First-principles data

GaAsO3 (space group R3m) was studied in r2SCAN+D4, where its volume equals 12 Å³/atom.
Within r2SCAN, La$_{12}$Ru$_2$Ag$_5$ (space group Immm, orthorhombic) is found to have an energy of formation of -0.2 eV/atom.
vanadium dioxyfluoride (VO$_2$F) (space group Cc, monoclinic) was studied in r2SCAN+U+rVV10, where its calculated least direct gap equals 2.30 eV.
Within r2SCAN+U, Na5Fe3O8 (space group P-1) is found to have a net moment of 0.0 μB/atom.
Within r2SCAN+rVV10, B2 CoGa (space group Pm$\bar{3}$m, cubic) is found to have a net moment of 0.0 μB/atom.
CoAlSi (space group Pnma, orthorhombic) was studied in r2SCAN, where its largest atomic moment equals 0.27 μB, its magnetisation equals 0.07 T, its size of the spin polarisation at Fermi level equals 50 % and its lead of parallel spins over the best other order equals 9.1 meV per magnetic atom.
Within r2SCAN+rVV10, Cd$_3$Sb$_2$ (space group P2$_1$/m, monoclinic) is found to have a density of 6.44 g/cm³, an energy above competing phases of 17 meV/atom and a cohesive energy of 1.96 eV/atom. In the lab, Cd3Sb2 (monoclinic) shows a density of 7.07 g/cm³.
KCdSb (space group P4/nmm, tetragonal) was studied in r2SCAN, where its volume equals 32 Å³/atom.
Ba3Fe(CN)3 (space group P63/m) was studied in r2SCAN, where its density equals 4.41 g/cm³, its energy above competing phases equals -60 meV/atom, its cohesive energy equals 5.45 eV/atom and its states at Fermi level equals 0.22 per eV per atom.
Hf$_3$CO$_4$ (space group R$\bar{3}$m, rhombohedral) was studied in r2SCAN, where its calculated least direct gap equals 2.24 eV.
Within r2SCAN+rVV10, TlBiSeBr$_2$ (space group Pnma, orthorhombic) is found to have a net moment of 0.0 μB/atom.
EuZrSiO5 (space group C2/c) was studied in r2SCAN+rVV10, where its density equals 5.51 g/cm³, its energy above competing phases equals 5 meV/atom and its cohesive energy equals 6.88 eV/atom.
Within r2SCAN, Cs$_2$MgHgF$_6$ (space group Fm$\bar{3}$m, cubic) is found to have an energy of formation of -2.9 eV/atom.
Within r2SCAN+U, CsCr$_2$F$_{11}$ (space group I222, orthorhombic) is found to have a net moment of 0.0 μB/atom.
Tl2Ag3InTe4 (space group P21/m) was studied in HSE06, where its calculated least direct gap equals 0.81 eV.
Tl2TaF7 (space group P-4m2) was studied in r2SCAN, where its volume equals 18 Å³/atom.
Within r2SCAN, Ba$_3$Mn$_2$Fe$_2$O$_8$ (space group P1, triclinic) is found to have an energy of formation of -2.3 eV/atom.
Within PBEsol, quasi-harmonic to first order, Li2RhPb (space group F-43m) is found to have a mean linear thermal expansion at 300 K by PBEsol of 15.7 10⁻⁶/K, a mean linear thermal expansion from 300 to 1000 K by PBEsol of 17.0 10⁻⁶/K, a mean Grüneisen parameter at 300 K by PBEsol of 1.51 and a thermal pressure coefficient at 300 K by PBEsol of 3.56 MPa/K.
Within r2SCAN, Eu5Nb4O16(AsO4) (space group I41/a) is found to have a volume of 13 Å³/atom.
Within r2SCAN+rVV10, Cs2HfTe3 (space group Cmcm) is found to have a calculated band gap of 1.2 eV.
Within r2SCAN, YCoNi$_2$ (space group R$\bar{3}$m, rhombohedral) is found to have a volume of 14 Å³/atom.
Within r2SCAN+U fit to orders, ilmenite nickel titanate (space group R$\bar{3}$, rhombohedral) (transition: Néel) is found to have a Curie-Weiss temperature by the fit to orders of -1 K, a magnon bandwidth by the fit to orders of 5 meV and a magnon speed by the fit to orders of 1.3 km/s. In the lab, it shows a Curie-Weiss temperature of -13 K (ilmenite, dc susceptibility) and a highest magnon energy of 3.7 meV (at 2.4 K, by inelastic neutron scattering, on a single crystal).
Sc$_3$Fe$_2$Si$_3$ (space group Cmcm, orthorhombic) was studied in r2SCAN, where its calculated band gap equals 0.0 eV.
CsCdP (space group P2$_1$3, cubic) was studied in r2SCAN+rVV10, where its net moment equals 0.0 μB/atom.